DFT results

With PET-OMAD-S (machine-learned potential), we obtain for PbSn2SSe2 (space group P3m1) a ΔEf of -0.5 eV per atom. Calculations on tetragonal Zn4ZrP2As2 (space group P4/mmm, No. 123) with LDA yield a calculated energy gap of 0.0 eV. With PBEsol, we obtain for In2AlAsSb2 (space group P3m1) a density of electronic states g(E) within roughly 0.2 eV on either side of the Fermi level of 0.045 states/eV per atom, a shear modulus (VRH average) of 23.19 GPa, a Young's modulus E in the Hill approximation of 60.06 GPa, an elastic stiffness constant C11 of 81.57 GPa, an elastic stiffness constant C12 of 33.09 GPa and an elastic stiffness constant C13 of 29.12 GPa. With LDA, we obtain for monoclinic yttrium orthoniobate (space group P21/c, No. 14) an orientationally averaged effective hole mass (harmonic average) of 4.180 m0. With PBE, we obtain for Hf2SnGeO8 (space group Cmmm) (+0.5% biaxial strain in the (001) plane) an effective mass of electrons of 0.33 m0. Calculations on MoTi2Se6 (space group C2/m) with SCAN yield a density of electronic states g(E) within roughly 0.2 eV on either side of the Fermi level of 0.550 states/eV per atom. With SevenNet-0 (machine-learned potential), we obtain for cuprite-type disilver oxide a volume of 19 Å3/atom. As measured, it has a volume of 17.50 Å³/atom (diffraction). Calculations on Li4V3SbO8 (space group C2/m) with PBE+U yield an a-axis lattice constant of 10.53 angstrom, a length of lattice vector b of 6.221 angstrom, a unit cell dimension c of 6.074 angstrom and a β (conventional cell) of 123.9 °. With LDA, we obtain for hexagonal Cu3Sn (space group P-6m2, No. 187) a volume of 15 Å3/atom. Experimentally, Cu3Sn (Cmcm) has a volume of 14.29 Å³/atom (293 K, diffraction). Calculations on trigonal ordered CGe2.5Si2.5 (space group P3m1, No. 156) with r2SCAN yield a crystal density of 4.045 g/cm3, an average nearest-neighbor distance of 2.181 angstrom, an a-axis lattice constant of 3.683 angstrom, a unit cell dimension c of 18.44 angstrom and a mean distance between the carbon site and the 4 closest atoms of 2.052 angstrom. With PBE, we obtain for trigonal TiNb2N3 (space group P-3m1, No. 164) (remark: doubtful: it includes the strain energy of another functional's geometry) a ΔEf of -1.3 eV per atom. With MACE-MPA-0 (machine-learned potential), we obtain for tetragonal AgAuSn (space group I4mm, No. 107) a volume of 21 Å3/atom.